First-principles data

[DFT-r2SCAN] TaNb3N4 (R-3m), at 2.5 GPa: lattice parameter a = 3.114 Å, cell parameter along the c axis = 30.40 Å, density ρ = 10.06 g/cm^3, average nearest-neighbor distance ⟨d_NN⟩ = 2.187 Å, minimum first-shell coordination distance d_min of N = 2.169 Å, maximum first-shell bond length around nitrogen = 2.231 Å
[DFT-r2SCAN] LaY5Al2O12 (Cm): lattice parameter a = 11.24 Å, unit cell dimension b = 8.844 Å, cell parameter along the c axis = 5.407 Å, density ρ = 5.123 g/cm^3, average nearest-neighbor distance ⟨d_NN⟩ = 1.995 Å, ∠(a, c) of the conventional cell = 90.38 deg
[DFT-r2SCAN] cubic lead zirconium oxide: lattice parameter a = 4.160 Å, density ρ = 7.993 g/cm^3, average nearest-neighbor distance ⟨d_NN⟩ = 2.252 Å [experiment: a = 4.16 Å (cubic perovskite, paraelectric, 523 K), density 7.9826 g/cm³ (cubic perovskite, 520 K, X-ray density from lattice constant)]
[DFT-PBE] LaScTa2O8 (I-4, no. 82): lattice parameter a = 5.257 Å, cell parameter along the c axis = 11.11 Å, density ρ = 7.290 g/cm^3, average nearest-neighbor distance ⟨d_NN⟩ = 1.973 Å
[DFT-PBE] ScYO3 (P63/mmc, no. 194), at 3 gigapascals: lattice parameter a = 3.582 Å, cell parameter along the c axis = 12.60 Å, density ρ = 4.314 g/cm^3, average nearest-neighbor distance ⟨d_NN⟩ = 2.178 Å, minimum first-shell coordination distance d_min of O = 2.068 Å, maximum first-shell bond length around oxygen = 2.256 Å [experiment: ScYO3 (perovskite, Pnma) at ambient pressure: density 4.931 g/cm³ (from unit-cell volume)]
[DFT-PBEsol] ordered GaSe0.75S0.25, 2D sheet: lattice parameter a = 7.419 Å, unit cell dimension b = 12.85 Å, average nearest-neighbor distance ⟨d_NN⟩ = 2.407 Å, separation of the outermost nuclei along the surface normal = 4.864 Å, minimum first-shell coordination distance d_min of S = 2.362 Å, maximum first-shell bond length around sulfur = 2.362 Å
[rev-vdW-DF2] Ge2Bi2Te5 (R3m, no. 160), biaxially strained by -1% in the (0001) plane: lattice parameter a = 4.245 Å, cell parameter along the c axis = 54.46 Å, density ρ = 7.042 g/cm^3, average nearest-neighbor distance ⟨d_NN⟩ = 2.980 Å, minimum first-shell coordination distance d_min of Ge = 2.835 Å, maximum first-shell bond length around germanium = 2.844 Å [experiment: unstrained Ge2Bi2Te5 (trigonal, P-3m1): density 7.28 g/cm³ (87 K, calculated from lattice parameters)]
[DFT-PBEsol] FeSb2 (iron diantimonide) (I4/mcm, no. 140), under uniaxial strain of +0.5% in the [001] direction: lattice parameter a = 6.276 Å, cell parameter along the c axis = 5.694 Å, density ρ = 8.865 g/cm^3, average nearest-neighbor distance ⟨d_NN⟩ = 2.741 Å, minimum first-shell coordination distance d_min of Sb = 2.741 Å, maximum first-shell bond length around antimony = 3.525 Å [experiment: unstrained FeSb2 (seinajokite, marcasite type, Pnnm): density 8.27 g/cm³]
[rVV10] ordered Mo0.5W0.5Te2 (C2/m, no. 12), under uniaxial strain of -0.5% in the [010] direction: lattice parameter a = 29.18 Å, unit cell dimension b = 3.580 Å, cell parameter along the c axis = 6.242 Å, density ρ = 8.241 g/cm^3, average nearest-neighbor distance ⟨d_NN⟩ = 2.764 Å, minimum first-shell coordination distance d_min of Mo = 2.762 Å
[DFT (LDA)] IrMn (P4/mmm, no. 123), under uniaxial strain of +3% in the [110] direction: lattice parameter a = 2.633 Å, cell parameter along the c axis = 3.561 Å, density ρ = 16.64 g/cm^3, average nearest-neighbor distance ⟨d_NN⟩ = 2.549 Å, minimum first-shell coordination distance d_min of Mn = 2.549 Å, maximum first-shell bond length around manganese = 2.633 Å [experiment: unstrained IrMn (P4/mmm): a = 2.726, c = 3.643 Å (diffraction)]
[PBE+D3(BJ)] BiSbSe3 (R3m), +1% biaxial strain in the (0001) plane: lattice parameter a = 4.126 Å, cell parameter along the c axis = 27.93 Å, density ρ = 6.866 g/cm^3, average nearest-neighbor distance ⟨d_NN⟩ = 2.874 Å, minimum first-shell coordination distance d_min of Bi = 2.865 Å, maximum first-shell bond length around bismuth = 3.064 Å
[rev-vdW-DF2] HfPdSe4 (P2/m, no. 10), biaxially strained by +3% in the (100) plane: lattice parameter a = 5.677 Å, unit cell dimension b = 3.865 Å, cell parameter along the c axis = 6.352 Å, density ρ = 7.159 g/cm^3, average nearest-neighbor distance ⟨d_NN⟩ = 2.602 Å, minimum first-shell coordination distance d_min of Pd = 2.565 Å
[DFT-PBE] GaVO4 (gallium vanadate) (Pmc21, no. 26), biaxially strained by -3% in the (001) plane: lattice parameter a = 2.797 Å, unit cell dimension b = 4.746 Å, cell parameter along the c axis = 10.05 Å, density ρ = 4.596 g/cm^3, average nearest-neighbor distance ⟨d_NN⟩ = 1.870 Å, minimum first-shell coordination distance d_min of O = 1.803 Å
[DFT-PBEsol] Al7GaN4P4 (Pm): lattice parameter a = 6.008 Å, unit cell dimension b = 3.467 Å, cell parameter along the c axis = 11.47 Å, density ρ = 3.049 g/cm^3, average nearest-neighbor distance ⟨d_NN⟩ = 2.050 Å, ∠(a, c) of the conventional cell = 90.56 deg
[DFT-r2SCAN] hexagonal epsilon-niobium mononitride, input structure: variant 1 in space group P63/mmc: lattice parameter a = 2.980 Å, cell parameter along the c axis = 11.25 Å, density ρ = 8.206 g/cm^3, average nearest-neighbor distance ⟨d_NN⟩ = 2.213 Å, shortest Nb nearest-neighbor distance = 2.203 Å [experiment: a = 2.952, c = 11.25 Å (ε (NbN I), hexagonal, X-ray powder diffraction); NbN (fcc, Fm-3m): density 8.47 g/cm³]
[DFT (LDA)] diamond-cubic germanium (Fd-3m, no. 227): lattice parameter a = 5.626 Å, density ρ = 5.418 g/cm^3, average nearest-neighbor distance ⟨d_NN⟩ = 2.436 Å [experiment: a = 5.658 Å (diamond, table headed low temperature), density 5.36 g/cm³ (diamond cubic)]
[DFT-PBE] PbCdSeTe (R3m, no. 160), at 4 gigapascals: lattice parameter a = 4.266 Å, cell parameter along the c axis = 20.75 Å, density ρ = 8.016 g/cm^3, average nearest-neighbor distance ⟨d_NN⟩ = 2.936 Å, minimum first-shell coordination distance d_min of Te = 2.991 Å, maximum first-shell bond length around tellurium = 3.165 Å
[DFT-PBE] NiAl (R-3m), +1.6% biaxial strain in the (0001) plane: lattice parameter a = 2.775 Å, cell parameter along the c axis = 11.61 Å, density ρ = 5.512 g/cm^3, average nearest-neighbor distance ⟨d_NN⟩ = 2.513 Å, minimum first-shell coordination distance d_min of Al = 2.513 Å, maximum first-shell bond length around aluminum = 2.775 Å [experiment: unstrained NiAl (Pm-3m): density 5.9 g/cm³ (298 K)]
[PBE+D3(BJ)] 1T-TiSe2 (P-3m1), +2% biaxial strain in the (0001) plane: lattice parameter a = 3.551 Å, cell parameter along the c axis = 5.801 Å, density ρ = 5.393 g/cm^3, average nearest-neighbor distance ⟨d_NN⟩ = 2.556 Å, minimum first-shell coordination distance d_min of Se = 2.556 Å, maximum first-shell bond length around selenium = 2.556 Å [experiment: unstrained TiSe2 (CdI2 type, P-3m1): a = 3.535 Å; unstrained TiSe2 (hexagonal, P-3m1): density 5.26 g/cm³]
[DFT-PBE] InGaO3 (R32, no. 155), biaxially strained by -1% in the (11-20) plane: lattice parameter a = 5.317 Å, cell parameter along the c axis = 13.98 Å, density ρ = 6.707 g/cm^3, average nearest-neighbor distance ⟨d_NN⟩ = 2.044 Å, minimum first-shell coordination distance d_min of Ga = 1.987 Å, maximum first-shell bond length around gallium = 2.102 Å
[DFT-PBEsol] hexagonal diplatinum silicide, at 5 gigapascals: lattice parameter a = 6.456 Å, cell parameter along the c axis = 3.509 Å, density ρ = 16.45 g/cm^3, average nearest-neighbor distance ⟨d_NN⟩ = 2.415 Å, Pt-site bond distance averaged over the first neighbor shell = 2.653 Å [experiment: Pt2Si (hP9, P-62m) at ambient pressure: a = 6.43 Å; Pt2Si (β, Fe2P type, P-62m) at ambient pressure: density 16.271 g/cm³ (X-ray density)]
[DFT-PBEsol] Mn2PCl (P3m1), spins ferromagnetic: lattice parameter a = 3.159 Å, cell parameter along the c axis = 7.471 Å, density ρ = 4.535 g/cm^3, average nearest-neighbor distance ⟨d_NN⟩ = 2.251 Å
[DFT-PBEsol] CrHf4NbN6 (P-3m1, no. 164), under uniaxial strain of +1.2% in the [0001] direction: lattice parameter a = 3.138 Å, cell parameter along the c axis = 15.10 Å, density ρ = 12.16 g/cm^3, average nearest-neighbor distance ⟨d_NN⟩ = 2.187 Å, minimum first-shell coordination distance d_min of Nb = 2.231 Å, maximum first-shell bond length around niobium = 2.231 Å
[DFT-PBEsol] Ag3Cu2NiSn2 (Amm2, no. 38), biaxially strained by -0.75% in the (010) plane: lattice parameter a = 4.414 Å, unit cell dimension b = 5.712 Å, cell parameter along the c axis = 10.03 Å, density ρ = 9.811 g/cm^3, average nearest-neighbor distance ⟨d_NN⟩ = 2.692 Å, minimum first-shell coordination distance d_min of Cu = 2.612 Å